Relaxed structures from a DFT study of interstitial Ti in ZnInGaO4 (R3m)

They can include metastable forms and reference structures, such as a clean host or a free molecule. Learned potentials proposed many of the starting structures, and made any amorphous part.

A periodic cell (Ga9In9O36TiZn9, charge +2), relaxed in r2SCAN with forces of up to 0.16 eV/Å left:
64
Lattice="-4.966 -8.6013 0 4.966 -8.6013 0 -1.6553 -4.7785 8.5883" pbc="T T T"
Zn 1.58 -14.24 0.05
Zn 3.238 -11.412 0.036
Zn -0.005 -17.13 0.05
Zn -3.256 -11.427 0.069
Zn -1.891 -8.627 0.239
Zn 1.893 -8.627 0.218
Ti 0 -5.593 0.209
O -0.002 -9.425 0.527
O -1.545 -6.584 0.477
O -0.013 -3.807 0.541
O -0.045 -15.247 0.613
O -1.623 -12.379 0.616
O 1.605 -12.338 0.592
O 1.586 -6.554 0.553
O -3.442 -9.589 0.672
O 3.435 -9.582 0.665
O 1.696 -14.312 2.411
O -1.695 -8.522 2.436
O 1.684 -8.54 2.443
O -0.022 -5.676 2.39
O 3.33 -11.453 2.526
O 0.001 -17.153 2.643
Ga 0.022 -15.256 2.567
O -1.671 -14.3 2.642
Ga -1.645 -12.366 2.569
Ga 1.656 -12.382 2.553
O -3.344 -11.461 2.561
O 0.003 -11.381 2.602
Ga -3.352 -9.534 2.639
Ga -0.006 -9.476 2.566
Ga 3.347 -9.541 2.64
Ga 1.653 -6.65 2.638
Ga -1.675 -6.642 2.7
Ga -0.019 -3.765 2.697
O -3.431 -15.267 4.528
O 0.092 -15.236 4.509
O 1.69 -12.449 4.494
O -0.043 -9.454 4.519
O -1.685 -18.139 4.552
O -4.994 -12.462 4.58
O -1.678 -12.347 4.554
O -3.246 -9.533 4.57
O -1.632 -6.646 4.569
In -1.66 -14.378 5.323
In 0.066 -11.413 5.408
In -3.389 -11.425 5.541
In -0.003 -17.162 5.601
In 3.291 -11.441 5.638
In 1.644 -8.567 5.647
In -1.654 -8.545 5.648
In 1.667 -14.303 5.655
In -0.026 -5.718 5.726
O -1.663 -16.147 6.596
O 1.6 -10.494 6.634
O -3.295 -13.324 6.725
O -0.011 -13.289 6.696
O -4.969 -10.475 6.673
O -3.309 -7.628 6.68
O -0.013 -7.643 6.717
O -1.675 -4.733 6.699
O -1.63 -10.618 6.903
Zn -1.647 -12.702 7.538
Zn -3.259 -19.025 8.57
Zn -1.665 -16.152 8.557
